- Bi1 In1 O3 in #54, electron carriers: HSE06 + spin-orbit coupling maximum PF/τ at 300 K 2.4 ×10¹⁰ W/(m K² s), maximum PF/τ at 600 K 6.7 ×10¹⁰ W/(m K² s), maximum PF/τ at 900 K 12 ×10¹⁰ W/(m K² s)
- Co2 Dy1 Ge2 in #139: r2SCAN Dy RMS displacement per axis at 298 K 0.078 Å, Co RMS displacement per axis at 298 K 0.072 Å, Ge RMS displacement per axis at 298 K 0.070 Å
- Ni1 Pd3 Si4 in #11, temp. 300 K: r2SCAN (remark: metallic, and in good metals electrons carry most of the heat; the lattice part leaves out scattering by electrons, so may be too high) electronic contribution to the thermal conductivity at 300 K (Wiedemann–Franz law) 44 W/(m·K), lattice thermal conductivity (kL) 4.8 W/(m·K), κ_lat without phonon-isotope scattering 4.9 W/(m·K), polycrystalline lattice thermal conductivity (100 nm grain size) 3.2 W/(m·K), lattice thermal diffusivity 1.8 mm²/s, volumetric heat capacity at constant volume 2.65 MJ/(m³ K), Cv-weighted anharmonic phonon linewidth as % of frequency 1.7
- C2 Ta1 Zr2 in #15: r2SCAN rms vibrational amplitude of C in the a direction at 298 K 0.060 Å, root-mean-square displacement of carbon atoms along b at 298 K 0.065 Å, r.m.s. amplitude of thermal vibration of C along the c-axis at T = 298 K 0.060 Å
- zircon-type SmAsO₄: r2SCAN Sm RMS displacement per axis at 298 K 0.067 Å, As RMS displacement per axis at 298 K 0.065 Å, O RMS displacement per axis at 298 K 0.094 Å
- Ge2 La1 Pt1 in #63: PBEsol + spin-orbit coupling transition temperature Tc calculated with μ* set to 0.10 1.4 K, transition temperature Tc calculated with μ* set to 0.16 0.45 K
- Ba1 Ge1 Se2 in #26: r2SCAN n (E ∥ a) 3.265, refractive index for light polarized along the b axis 2.709, n (E ∥ c) 2.659
- BaRh2P2 in I4/mmm: r2SCAN electron-phonon interaction constant λel-ph 0.54, relative contribution of the three lowest phonon branches to λ 26 %, superconducting critical temperature Tc 1.7 K, anisotropic superconducting transition temperature 2.2 K, McMillan superconducting critical temperature 2.1 K, Tc^AD 2.1 K [measured: superconducting temperature 1 K (by resistivity and heat capacity, on single crystals)]
- double perovskite Ba₂InTaO₆: r2SCAN temperature coefficient of the band gap at 300 K -0.87 meV/K, ΔEg(ZPR) -593 meV, ΔEg at 300 K relative to the static-lattice gap -740 meV, Eg(300 K) − Eg(0 K) -147 meV, average ion-clamped dielectric constant 4.30
- Ga2 Ge1 O5 in #63, holes in the valence band: r²SCAN + spin-orbit coupling absolute Seebeck coefficient S(T = 300 K) at doping level N = 1e+18 cm⁻³ 660 uV/K, absolute Seebeck coefficient S(T = 300 K) at doping level N = 1e+19 cm⁻³ 462 uV/K, absolute Seebeck coefficient S(T = 300 K) at doping level N = 1e+20 cm⁻³ 267 uV/K, absolute Seebeck coefficient S(T = 300 K) at doping level N = 1e+21 cm⁻³ 104 uV/K
- PrY3S6 in P21/m: r2SCAN rms vibrational amplitude of S in the a direction at 298 K 0.087 Å, root-mean-square displacement of sulfur atoms along b at 298 K 0.088 Å, r.m.s. amplitude of thermal vibration of S along the c-axis at T = 298 K 0.086 Å
- hexagonal perovskite Ba₃MgIr₂O₉: r2SCAN r.m.s. amplitude of thermal vibration of Ba along the c-axis at T = 298 K 0.086 Å, rms displacement of Ba perpendicular to c at 298 K 0.080 Å, r.m.s. amplitude of thermal vibration of Mg along the c-axis at T = 298 K 0.075 Å, rms displacement of Mg perpendicular to c at 298 K 0.075 Å, r.m.s. amplitude of thermal vibration of Ir along the c-axis at T = 298 K 0.058 Å, rms displacement of Ir perpendicular to c at 298 K 0.058 Å